Calculated properties

WTa₈ (I4/mmm) / r²SCAN / ħΩ_p 6.9 eV / rms Fermi velocity 0.55 ×10⁶ m/s / Fermi-level density of states g(EF) summed over spin 1.07 per eV per atom / total e–ph coupling constant 0.81 / transport e-ph coupling strength (λtr) 0.75 / phonon energy at which the cumulative transport electron-phonon coupling reaches half its total 14 meV
HgGeTe (P3m1) / HSE06 + SOC / intrinsic a-axis conductivity normalised by the relaxation time τ at room temperature 280 ×10¹⁸ per Ω m s / intrinsic a-axis conductivity normalised by the relaxation time τ at 600 K 280 ×10¹⁸ per Ω m s / intrinsic a-axis conductivity normalised by the relaxation time τ at 900 K 280 ×10¹⁸ per Ω m s / intrinsic electrical conductivity in the c direction divided by the relaxation time at room temperature 370 ×10¹⁸ per Ω m s / intrinsic electrical conductivity in the c direction divided by the relaxation time at 600 K 370 ×10¹⁸ per Ω m s / intrinsic electrical conductivity in the c direction divided by the relaxation time at 900 K 370 ×10¹⁸ per Ω m s
Heusler Ru2MnSi (Fm-3m) / r²SCAN / root-mean-square displacement of Ru along one axis at 298 K 0.055 Å / root-mean-square displacement of Mn along one axis at 298 K 0.056 Å / root-mean-square displacement of Si along one axis at 298 K 0.065 Å
Mg₄P₆N₁₂Se (I-43m), free carriers (electrons) / r2SCAN + SOC / thermoelectric power at room temperature and a carrier density of 1e+18 cm⁻³ -395 μV K⁻¹ / thermoelectric power at room temperature and a carrier density of 1e+19 cm⁻³ -205 μV K⁻¹ / thermoelectric power at room temperature and a carrier density of 1e+20 cm⁻³ -65 μV K⁻¹
LuRbSe₂ (R-3m) / r2SCAN+rVV10 (remark: without LO-TO splitting) / top zone-centre optical mode 178 cm-1
MgGeSe₂ (P-3m1), free carriers (electrons) / HSE06 + SOC / peak thermoelectric power factor per relaxation time at room temperature 18 ×10¹⁰ W/(m K² s) / peak thermoelectric power factor per relaxation time at 600 K 69 ×10¹⁰ W/(m K² s) / peak thermoelectric power factor per relaxation time at 900 K 130 ×10¹⁰ W/(m K² s)
InSr₃P₃ (Pnma) / r2SCAN+rVV10 / atomic volume 27.4 A^3/atom; vs measured: volume = 27.47 Å³/atom (diffraction)
GaTeCl (Pnnm), free carriers (electrons) / r2SCAN + SOC / thermoelectric power at 900 K and a carrier density of 1e+18 cm⁻³ -713 μV K⁻¹ / thermoelectric power at 900 K and a carrier density of 1e+19 cm⁻³ -515 μV K⁻¹ / thermoelectric power at 900 K and a carrier density of 1e+20 cm⁻³ -319 μV K⁻¹ / thermoelectric power at 900 K and a carrier density of 1e+21 cm⁻³ -140 μV K⁻¹